When CdHg3Se2Te2 (space group Cmm2, orthorhombic) is calculated with GGA-PBE, the bulk modulus is 38 GPa.

We ran MACE-MPA-0 (machine-learned potential) on a (110)-oriented RuFe2Ni surface (space group P4/mmm, tetragonal) (thickness t = 6.3 Å) and found that its surface energy is 2.03 J/m².

When the (110) surface of rock-salt CsCl (space group Fm-3m) (12.2 Å film) is calculated with GGA-PBE, the ionization energy is 5.49 eV. In experiments on CsCl (Pm-3m), the ionisation energy is 7.71 eV (photoelectric threshold).

When ordered Zr0.5Ti0.5Se2 (space group P2/m, monoclinic) (biaxially strained by -1.5% in the (100) plane) is calculated with PBE+D3(BJ), the lattice constant a is 5.972 Å, the lattice constant b is 3.559 Å and the lattice constant c is 6.171 Å.

We ran r²SCAN on neutral silver on the aluminum site (next to 3 Ag and 9 Al) in AgAl6 (space group C2/m, monoclinic) (28-atom simulation cell, Al-rich chemical potentials) (remark: doubtful: it includes the strain energy of another functional's geometry) and found that its formation energy is -0.32 eV.

When a (11-20)-oriented MgCuZnO3 surface (space group P3m1, trigonal) (thickness t = 9.6 Å) is calculated with GGA-PBEsol, the mean distance to the nearest neighbour is 1.898 Å, the distance between the film's outermost nuclei is 8.145 Å and the shortest distance between two atoms is 1.815 Å.

We ran GGA-PBEsol on Ni2GeSi (space group Pmc21) and found that its density of states within about 0.2 eV of the Fermi level is 0.302 states/eV per atom.

When a (001)-oriented orthorhombic Ag2Se surface (thickness t = 15.4 Å) is calculated with HSE, the theoretical band gap is 0.35 eV. Experiment gives bulk Ag2Se (P212121) a band gap of 0.15 eV.

We ran vdW-DF2 on the (11-20) surface of LiNiO6I (space group P312) (9.9 Å film) (remark: doubtful: it includes the strain energy of another functional's geometry) and found that its surface energy is 1.25 J/m².

When Sc2AlInN4 (space group P2/m, monoclinic) is calculated with LDA, the theoretical band gap is 0.83 eV.

When an antimony substitutional on tellurium in PbCdSeTe (space group R3m, rhombohedral) (biaxially strained by +3% in the ordered crystal's own (0001) plane, 1 out of 7) is calculated with GGA-PBE (remark: doubtful: it includes the strain energy of another functional's geometry), the substitution energy is 1.21 eV.

When the (110) surface of HgTe (space group F-43m) (4.7 Å film) is calculated with HSE, the theoretical band gap is 1.92 eV. In the lab, bulk HgTe (F-43m) shows a band gap of 0.0 eV (300 K).

We ran PET-OMAD-S (machine-learned potential) on diamond cubic Si (space group Fd-3m) and found that its shear modulus (Hill average) is 50.73 GPa, its Young's modulus (Hill average) is 127.6 GPa, its elastic constant C11 is 137.4 GPa, its elastic constant C12 is 63.02 GPa and its elastic constant C44 is 62.44 GPa. Experiment gives it a shear modulus of 65.97 GPa (298 K), a Young's modulus of 161 GPa (polycrystal, polysilicon), a C11 of 165.7 GPa (single crystal, 298 K, adiabatic), a C12 of 63.5 GPa (diamond, single crystal, 298 K, p-type, 160 ohm cm, Debye-Sears effect) and a C44 of 79.6 GPa (diamond, single crystal, pure).

We ran GGA-PBEsol on Pt3Pd3SiGe2 (space group P-6, hexagonal) and found that its volume is 14.8 Å³ per atom.

When a (11-20)-oriented TiNbC2 surface (space group R-3m, rhombohedral) (thickness t = 4.6 Å) is calculated with GGA-PBEsol, the surface energy is 3.82 J/m².

When neutral interstitial hydrogen in In6Al (space group C2/m, monoclinic) (35-atom simulation cell) is calculated with LDA, the density of states within about 0.4 eV of the Fermi level is 0.435 states/eV per atom.

We ran rev-vdW-DF2 on a sheet of SnBiSbTe4 (space group R3m) (2 layers) (remark: doubtful) and found that its electron affinity is 4.60 eV.

When a sheet of HfSnS2Se2 (space group Pm) (1 layer) is calculated with rev-vdW-DF2 (remark: doubtful: it includes the strain energy of another functional's geometry), the formation energy is -0.86 eV per atom.

We ran vdW-DF on a (110)-oriented tetragonal zircon BiVO4 surface (thickness t = 5.2 Å) (remark: doubtful: it includes the strain energy of another functional's geometry) and found that its surface energy is 0.61 J/m².

We ran PBE+U on Ti2GeO6 (space group C2, monoclinic) (remark: doubtful) and found that its hole mass (harmonic mean over directions) is 2.916 m_e.

We ran WC on a neutral magnesium monovacancy (site 1 of 2) in ordered Mg0.75Zn0.25O (space group Cmmm, orthorhombic) (32-atom simulation cell) and found that its net spin moment of the cell is 2 μB and its largest spin moment on one atom is 0.184 μB.

We ran rev-vdW-DF2 on Sb substituting for W in WMoS3Te (space group P3m1) (1 in 4) (remark: doubtful) and found that its net spin moment of the cell is 0.254 μB and its largest spin moment on one atom is 0.050 μB.

When Ga substituting for Si (site 1 of 8) in Ti7PtSi8 (space group Pm) (1 in 16) is calculated with GGA-PBE, the substitution energy is 0.32 eV.

We ran GGA-PBE on Sc2BiO4Br (space group P4/mmm, tetragonal) and found that its volume is 18.8 Å³ per atom.

When a (010)-oriented BeCd4Se2Te3 surface (space group Cm, monoclinic) (thickness t = 6.5 Å) is calculated with LAK (remark: doubtful: it includes the strain energy of another functional's geometry), the surface energy is 0.32 J/m².

When ScAl2BiO6 (space group R3, rhombohedral) is calculated with GGA-PBE, the formation energy is -2.59 eV per atom.

We ran HSE06@PBE on a neutral selenium monovacancy (site 1 of 3) in ordered CdSe0.75Te0.25 (space group P3m1, trigonal) (32-atom simulation cell) and found that its theoretical widest gap near the Fermi level is 1.136 eV and its theoretical gap between filled and empty levels is 1.136 eV.

We ran PBE0@PBE on the (0001) surface of alpha-quartz GeO2 (space group P3121) (9.6 Å film) and found that its theoretical band gap is 6.07 eV. As measured, bulk GeO2 (hexagonal, quartz type, P3121) has a band gap of 6.6 eV.

We ran r²SCAN+SOC on a neutral tantalum monovacancy (site 1 of 2) in Ta2WMoP4 (space group Amm2, orthorhombic) (24-atom supercell, referenced to the pure elements) (remark: doubtful: it includes the strain energy of another functional's geometry) and found that its formation energy is 3.45 eV.

We ran HSEsol on an atomically thin sheet of ordered PtS1.5Te0.5 and found that its theoretical band gap is 0.67 eV.

We ran r²SCAN+rVV10 on the (100) surface of TaVN2 (space group Imm2) (8.5 Å film) (remark: doubtful: it includes the strain energy of another functional's geometry) and found that its surface energy is 3.80 J/m².

When a (11-20)-oriented TiWCP surface (space group R3m, rhombohedral) (thickness t = 9.4 Å) is calculated with GGA-PBEsol, the surface energy is 2.41 J/m².